At the r2SCAN level, V_Fe[0] in FeRh₂Pt (P4/mmm, no. 123) (32 atoms per supercell) shows a DOS near EF (about ±0.4 eV) of 0.806 states/eV per atom, a spin polarization near EF of -1.90 %, a total magnetic moment per cell of 30.14 μB and a largest atomic spin magnetic moment of 3.492 μB.
At the BEEF-vdW level, IrRh₂Co₄Ni (I4/mmm, no. 139) shows a DOS near EF (about ±0.4 eV) of 1.407 states/eV per atom, a spin polarization near EF of -33.03 % and a largest atomic spin magnetic moment of 1.671 μB.
At the PET-OMat-S (machine-learned potential) level, V_Pt[0] (site 1 of 2) in MnRhPt₆ (I4/mmm, no. 139) (32-atom host supercell, chemical potentials taken from the elemental phases) shows a ΔEf of 1.29 eV.
According to HISS, the (100) surface of Cs2ReFBr5 (I4mm) (7.5 Å film) (remark: not the ground state) has an EA of 3.53 eV.
According to r2SCAN-L, V_S[0] (site 7 of 8) in Nb₃WS₈ (Cm, no. 8) (36 atoms per supercell) has a DOS near EF (about ±0.4 eV) of 0.520 states/eV per atom.
At the PBEsol level, Ti₂C (P-62m, no. 189) shows a DOS near EF (about ±0.4 eV) of 0.712 states/eV per atom.
At the r2SCAN level, Pb_Na (site 2 of 2) in Na₃Sn₂F₆Cl (R-3c, no. 167) (1 in every 6 substituted) shows a computed max. energy gap near EF of 1.791 eV and a computed electronic gap between occupied and empty levels of 0.000 eV. Experimentally, undoped Na3Sn2F6Cl (R-3c) has an optical gap of 3.88 eV (UV-vis-NIR diffuse reflectance edge).
At the PET-OMAD-S (machine-learned potential) level, ordered Hf₀.₂₅Ti₀.₇₅WAs₂ (Cm, no. 8) shows a mean atomic volume of 16.7 Å³ per atom.
According to PBEsol, Mg substituting for Al in Nb2AlC MAX phase (P63/mmc) (12.5% Mg) has a DOS near EF (about ±0.4 eV) of 0.378 states/eV per atom.
According to mBEEF, Ag_Pb in pyrite-type PbO₂ (1 in every 8 substituted) (remark: doubtful: it includes the strain energy of another functional's geometry) has a substitutional energy of 4.10 eV.
At the HSE06 level, Mg₃IrAu₂(110) (P4/mmm, no. 123) (8.8 Å slab) shows a work function φ of 4.22 eV.
According to PBEsol, Cs2GeCl5I (I4mm) has an elastic modulus C33 of 14.31 GPa, an elastic modulus C44 of 8.14 GPa, a Hill-averaged Poisson ratio of 0.267, a longitudinal wave velocity of the polycrystalline aggregate of 2.331 km/s, an aggregate shear-wave velocity VS of 1.315 km/s and a Debye temperature ΘD from the average sound velocity of 137.9 K.